DFT results

| Crystal | Symmetry | Case | Functional | Remark | Result | lab value |
|---|---|---|---|---|---|---|
| Al4As3Sb | #8 | - | PBE | - | atomic volume 25.2 Å3/atom | - |
| PdAu4Cu3Sn4 | C2/m | - | PET-OMat-S (machine-learned potential) | - | atomic volume 18.9 Å3/atom | - |
| HfCrCSi | #160 | external pressure of 6 GPa | PBE+rVV10L | - | density of states N(E) averaged over approximately EF ± 0.2 eV 0.524 states/eV per atom; Fermi-surface average of vF 2.361 10⁵ m/s | - |
| Ba2TiPbO6 | #225 | - | PBEsol | - | mass density 7.451 g/cm^3; average nearest-neighbor distance 2.169 Å; average distance from the Ti site to its 6 nearest neighbors 1.958 Å | - |
| Pd4GeSi | #12 | - | PBE | - | formation enthalpy -0.49 eV per atom | - |
| Ta3NbO10 | #25 | -1% equibiaxial strain in (100) | PET-OMAD-S (machine-learned potential) | - | strain energy Es 4.159 meV per atom; average in-plane normal stress (+ tensile, − compressive) -5.569 GPa | - |
| hexagonal GaN | - | lattice fixed to that of AlN | PBE | - | softest optical mode frequency at q = 0 (negative if unstable) 129.0 cm⁻¹; average electronic part of the relative permittivity 5.439; polarization-averaged long-wavelength refractive index 2.332; birefringence n∥ − n⊥ relative to the optic axis 0.019 | unstrained GaN (P63mc): electronic permittivity 5.35; unstrained GaN (hexagonal, P63mc): refractive index 2.33 (at 1240 nm, at 1 eV) |
| K2Si2O5 | #88 | -2% equibiaxial strain in (110) | PBEsol | - | effective mass of electrons 0.52 m_e | - |
| InBP2 | #115 | +3% equibiaxial strain in (001) | SevenNet-0 (machine-learned potential) | - | softest optical mode frequency at q = 0 (negative if unstable) 139.6 cm⁻¹ | - |
| NaH4BO4 | #14 | - | PBE+D3(BJ) | - | distance from sodium to the closest atom in its first coordination shell 2.292 Å; distance from sodium to the furthest atom in its first coordination sphere 2.495 Å | - |
| rock-salt YBi | Fm-3m | - | PBE | - | atomic volume 31.6 Å3/atom | - |
| AgZn2GaO4 | #10 | external pressure of 2 GPa | PET-OMat-S (machine-learned potential) | - | atomic volume 11.6 Å3/atom | - |
| NbTi3O8 | #12 | -1.2% equibiaxial strain in (001) | PBEsol | - | distance from niobium to the furthest atom in its first coordination sphere 2.001 Å; ε⊥ (normal to the (001) plane) 1.535 % | - |
| Hf2W2AlC3 | #164 | +3% equibiaxial strain in (0001) | r2SCAN | - | lattice parameter a 3.298 Å; lattice parameter c 23.35 Å; mass density 11.90 g/cm^3; average nearest-neighbor distance 2.300 Å; distance from carbon to the closest atom in its first coordination shell 2.128 Å; distance from carbon to the furthest atom in its first coordination sphere 2.373 Å | - |
| W | #139 | - | PET-OMat-S (machine-learned potential) | - | atomic volume 16.5 Å3/atom | W (Im-3m): volume 15.85 Å³/atom (diffraction) |
| LuGaAl2O6 | R3 | - | PBE | - | Hill shear modulus 87.93 GPa; VRH-averaged elastic modulus E 227.3 GPa; c11 343.6 GPa; c12 153.3 GPa; c13 95.15 GPa | - |
| Er3Ni2ZnB | #227 | - | PBE | 4f levels left out | calculated E_CBM − E_VBM over the mesh k-points only (may exceed the true Eg, taken as 0 if below 0.1 eV) 0.00 eV | - |
| hexagonal InGaO3 | #194 | -2% equibiaxial strain in (0001) | PET-OMAD-S (machine-learned potential) | - | atomic volume 11.3 Å3/atom | unstrained InGaO3 (P63/mmc): volume 11.42 Å³/atom (diffraction) |
| NiPdSi2 | #26 | - | LDA | - | mass density 7.092 g/cm^3; average nearest-neighbor distance 2.311 Å; lattice parameter a 3.366 Å; b-axis lattice constant 5.794 Å; lattice parameter c 5.314 Å; average distance from the Ni site to its 10 nearest neighbors 2.497 Å | - |
| sulvanite-type Cu3VTe4 | #215 | - | RPBE | - | calculated Eg (direct) 0.926 eV | - |
| Ge2SiN4 | R3m | +1.5% biaxial strain in the (0001) plane, other dimensions held | PBE | - | harmonic average of the effective mass of holes over crystal directions 0.697 m_e; average in-plane normal stress (+ tensile, − compressive) 8.955 GPa | - |
| HfV3O8 | #47 | - | PBEsol | - | density of states N(E) averaged over approximately EF ± 0.4 eV 0.547 states/eV per atom; spin polarisation in the vicinity of the Fermi level 93.39 %; max. atomic spin moment ms 1.094 μB | - |
| fluorite CaF2 | - | uniaxially strained by +1% along [001] | LDA | - | calculated electronic band gap 6.68 eV | unstrained CaF2 (fluorite, Fm-3m): band gap 12.2 eV (low temperature) |
| ReMoSTe3 | #156 | - | r2SCAN | - | density of states N(E) averaged over approximately EF ± 0.2 eV 0.663 states/eV per atom | - |
| rutile VO2 | - | -2% equibiaxial strain in (001) | MACE-MPA-0 (machine-learned potential) | doubtful: it relaxed to a cell whose proportions differ from the given one's by over 8% | strain energy Es 7.672 meV per atom; average in-plane normal stress (+ tensile, − compressive) -6.179 GPa | - |
| YScGaN3 | #156 | lattice fixed to that of YScInN3 | LDA | - | average nearest-neighbor distance 2.283 Å; average distance from the Ga site to its 6 nearest neighbors 2.254 Å | - |
| YAlN2 | #156 | - | PBEsol | - | Debye characteristic temperature from elastic data 439.3 K | - |
| Si | #12 | +0.8% equibiaxial strain in (001) | PBE | - | strain energy Es 1.309 meV per atom; average in-plane normal stress (+ tensile, − compressive) 1.222 GPa | - |
| WMo3O12 | Pm | - | B3LYP | - | calculated Eg (direct) 3.925 eV | - |
| HgMgS2 | P63mc | - | PBEsol | - | harmonic average of the effective mass of holes over crystal directions 0.286 m_e; Hill shear modulus 16.22 GPa; VRH-averaged elastic modulus E 44.55 GPa; c11 83.02 GPa; c12 52.09 GPa | - |
| MoReTe4 | #187 | external pressure of 3 GPa | rVV10 | - | max. atomic spin moment ms 0.452 μB | - |
| CsKClI | #160 | under +1.12% shear between [1-100] and [0001] | PBE | - | softest optical mode frequency at q = 0 (negative if unstable) 47.39 cm⁻¹; average electronic part of the relative permittivity 2.598; polarization-averaged long-wavelength refractive index 1.612 | - |